Computed values

With DFT-PBEsol, we obtain for ordered Sc<sub>0.5</sub>In<sub>0.5</sub>N [R-3m] a shear modulus (Hill average) of 109.9 GPa, a Young's modulus (Hill average) of 277.0 GPa, an elastic constant C11 of 379.8 GPa, an elastic constant C12 of 111.0 GPa and an elastic constant C13 of 99.41 GPa.
With SevenNet-l3i5 (machine-learned potential), we obtain for Cd<sub>4</sub>GeSiO<sub>8</sub> [P3m1] a shear modulus (Hill average) of 21.87 GPa, a Young's modulus (Hill average) of 60.88 GPa, an elastic constant C11 of 101.2 GPa, an elastic constant C12 of 79.90 GPa, an elastic constant C13 of 77.22 GPa and an elastic constant C33 of 214.5 GPa.
With DFT-PBE, we obtain for ordered Sn<sub>0.5</sub>Ge<sub>0.5</sub>Te [P4/mmm] (remark: doubtful) a shear modulus (Hill average) of 32.50 GPa, a Young's modulus (Hill average) of 77.96 GPa, an elastic constant C11 of 84.33 GPa, an elastic constant C12 of 45.06 GPa, an elastic constant C13 of 1.42 GPa and an elastic constant C33 of 124.5 GPa.
With DFT-PBE, we obtain for rubidium iodide [Pm-3m] (keeping the CsI lattice) a shear modulus (Hill average) of 2.38 GPa, a Young's modulus (Hill average) of 6.30 GPa, an elastic constant C11 of 18.61 GPa, an elastic constant C12 of -0.46 GPa and an elastic constant C44 of 0.43 GPa. In experiments on unstrained RbI (Fm-3m), the shear modulus is 5 GPa and the Young's modulus is 13 GPa (polycrystal, 298 K).
With PET-OMat-S (machine-learned potential), we obtain for VSiC<sub>2</sub> [P3m1] a shear modulus (Hill average) of 85.40 GPa, a Young's modulus (Hill average) of 223.6 GPa, an elastic constant C11 of 340.8 GPa, an elastic constant C12 of 115.5 GPa, an elastic constant C13 of 121.8 GPa and an elastic constant C33 of 358.7 GPa.
Calculations on NaCl-type strontium telluride with SevenNet-l3i5+D3(BJ) (machine-learned potential) yield a shear modulus (Hill average) of 16.42 GPa, a Young's modulus (Hill average) of 42.99 GPa, an elastic constant C11 of 80.32 GPa, an elastic constant C12 of 16.06 GPa, an elastic constant C44 of 10.11 GPa and a Poisson's ratio (Hill average) of 0.309.
With PET-OMat-S (machine-learned potential), we obtain for IrPtCu intermetallic [P3m1] a shear modulus (Hill average) of 96.28 GPa, a Young's modulus (Hill average) of 253.9 GPa, an elastic constant C11 of 408.4 GPa, an elastic constant C12 of 169.5 GPa, an elastic constant C13 of 152.9 GPa and an elastic constant C33 of 342.8 GPa.
With PBE+D3(BJ), we obtain for InAlAsSb [Pmm2] a shear modulus (Hill average) of 27.89 GPa, a Young's modulus (Hill average) of 71.40 GPa, a Poisson's ratio (Hill average) of 0.280, a Vickers hardness (empirical estimate) of 4.211 GPa and a longitudinal speed of sound in a polycrystal of 4.323 km/s.
Calculations on greenockite (cadmium sulphide) with PET-OMAD-S (machine-learned potential) yield a shear modulus (Hill average) of 16.61 GPa, a Young's modulus (Hill average) of 45.62 GPa, an elastic constant C11 of 83.31 GPa, an elastic constant C12 of 52.23 GPa, an elastic constant C13 of 44.03 GPa and an elastic constant C33 of 94.25 GPa. When it is measured, the shear modulus is 15 GPa (hexagonal, 293 K, polycrystal average from single-crystal data), the Young's modulus is 45 GPa, the C11 is 90.7 GPa, the C12 is 53.2 GPa (hexagonal, single crystal, constant electric field), the C13 is 46.2 GPa (hexagonal, single crystal) and the C33 is 91.83 GPa (wurtzite, single crystal, 300 K, adiabatic).
Calculations on PbCaSn<sub>2</sub>O<sub>6</sub> (lead calcium tin oxide) [P4/mmm] with SevenNet-l3i5 (machine-learned potential) yield a shear modulus (Hill average) of 77.69 GPa, a Young's modulus (Hill average) of 197.8 GPa, an elastic constant C11 of 271.5 GPa, an elastic constant C12 of 83.55 GPa, an elastic constant C13 of 80.93 GPa and an elastic constant C33 of 274.7 GPa.
Calculations on ordered WGe<sub>0.5</sub>Si<sub>1.5</sub> [Cmmm] with SevenNet-0 (machine-learned potential) yield a shear modulus (Hill average) of 58.12 GPa and a Young's modulus (Hill average) of 158.1 GPa.
Calculations on Ti<sub>2</sub>Rh<sub>5</sub>Ni<sub>2</sub>Al<sub>5</sub> intermetallic [P4mm] with SevenNet-l3i5 (machine-learned potential) yield a shear modulus (Hill average) of 38.61 GPa, a Young's modulus (Hill average) of 108.5 GPa, an elastic constant C11 of 202.6 GPa, an elastic constant C12 of 174.3 GPa, an elastic constant C13 of 188.8 GPa and an elastic constant C33 of 228.7 GPa.
Calculations on CdZnTe2 [R3m] with DFT-PBEsol yield a shear modulus (Hill average) of 17.82 GPa, a Young's modulus (Hill average) of 47.21 GPa, an elastic constant C11 of 71.17 GPa, an elastic constant C12 of 31.78 GPa and an elastic constant C13 of 29.34 GPa.
With DFT (LDA), we obtain for Pb<sub>3</sub>S<sub>2</sub>Se [P-3m1] a shear modulus (Hill average) of 34.56 GPa, a Young's modulus (Hill average) of 87.53 GPa, an elastic constant C11 of 107.0 GPa, an elastic constant C12 of 31.66 GPa and an elastic constant C13 of 49.00 GPa.
Calculations on ordered Sn<sub>1.5</sub>Ge<sub>0.5</sub>C [P6<sub>3</sub>mc] with PET-OMat-S (machine-learned potential) yield a shear modulus (Hill average) of 34.79 GPa, a Young's modulus (Hill average) of 90.26 GPa, an elastic constant C11 of 112.1 GPa, an elastic constant C12 of 39.99 GPa, an elastic constant C13 of 59.77 GPa and an elastic constant C33 of 133.4 GPa.
With DFT (LDA), we obtain for SiGe [P-6m2] a shear modulus (Hill average) of 56.94 GPa, a Young's modulus (Hill average) of 139.5 GPa, an elastic constant C11 of 171.4 GPa, an elastic constant C12 of 48.46 GPa and an elastic constant C13 of 31.76 GPa.
Calculations on hafnium germanate [I4<sub>1</sub>md] with SevenNet-l3i5 (machine-learned potential) yield a shear modulus (Hill average) of 95.95 GPa, a Young's modulus (Hill average) of 248.0 GPa, an elastic constant C11 of 383.8 GPa, an elastic constant C12 of 21.20 GPa, an elastic constant C13 of 147.2 GPa and an elastic constant C33 of 439.4 GPa.
Calculations on Li3Mg3Ag2 [Amm2] with PET-OMat-S (machine-learned potential) yield a shear modulus (Hill average) of 12.45 GPa and a Young's modulus (Hill average) of 33.31 GPa.
Calculations on TiYAl2O6 [P4/mmm] with MACE-MPA-0 (machine-learned potential) yield a shear modulus (Hill average) of 105.8 GPa, a Young's modulus (Hill average) of 271.0 GPa, an elastic constant C11 of 389.8 GPa, an elastic constant C12 of 120.4 GPa, an elastic constant C13 of 117.8 GPa and an elastic constant C33 of 367.1 GPa.
Calculations on ferroelectric orthorhombic hafnia with DFT-PBE yield a shear modulus (Hill average) of 104.8 GPa, a Young's modulus (Hill average) of 266.9 GPa, an energy relative to the P42/nmc structure of -26.57 meV/atom, a Poisson's ratio (Hill average) of 0.274 and a longitudinal speed of sound in a polycrystal of 5.738 km/s. In the lab, HfO2 (P21/c) shows a shear modulus of 109.2 GPa (powder, sonic resonance at room temperature). In the lab, HfO2 (phase not stated) shows a Young's modulus of 220 GPa and a Poisson's ratio of 0.2.
Calculations on Ga<sub>3</sub>P<sub>2</sub>As [P3m1] (keeping the In<sub>3</sub>P<sub>2</sub>As lattice) with DFT-PBE yield a shear modulus (Hill average) of 30.18 GPa, a Young's modulus (Hill average) of 57.87 GPa, an elastic constant C11 of 58.80 GPa, an elastic constant C12 of -1.67 GPa, an elastic constant C13 of -3.75 GPa and an elastic constant C33 of 61.11 GPa.
With PET-MAD-S 1.6 (machine-learned potential), we obtain for LiSbS<sub>2</sub> [R-3m] a shear modulus (Hill average) of 27.82 GPa, a Young's modulus (Hill average) of 69.30 GPa, an elastic constant C11 of 92.64 GPa, an elastic constant C12 of 28.40 GPa, an elastic constant C13 of 25.65 GPa and an elastic constant C33 of 68.14 GPa.
Calculations on MgGeZn<sub>2</sub>O<sub>4</sub> [Cm] with MACE-MPA-0 (machine-learned potential) yield a shear modulus (Hill average) of 28.51 GPa, a Young's modulus (Hill average) of 77.63 GPa, a Poisson's ratio (Hill average) of 0.362, a longitudinal speed of sound in a polycrystal of 5.286 km/s, a transverse speed of sound in a polycrystal of 2.461 km/s and an elastic Debye temperature of 352.1 K.
With PBEsol+D3(BJ), we obtain for trigonal selenium a shear modulus (Hill average) of 29.48 GPa, a Young's modulus (Hill average) of 72.13 GPa, an elastic constant C11 of 61.22 GPa, an elastic constant C12 of 14.87 GPa, an elastic constant C13 of 40.39 GPa and an elastic constant C33 of 126.4 GPa. In the lab, it shows a shear modulus of 6.6 GPa (trigonal gray, polycrystal), a Young's modulus of 24 GPa, a C11 of 18.7 GPa (hexagonal, single crystal, 300 K), a C12 of 7.3 GPa (trigonal, single crystal, 298 K), a C13 of 25.2 GPa (trigonal, single crystal, 298 K) and a C33 of 74.1 GPa.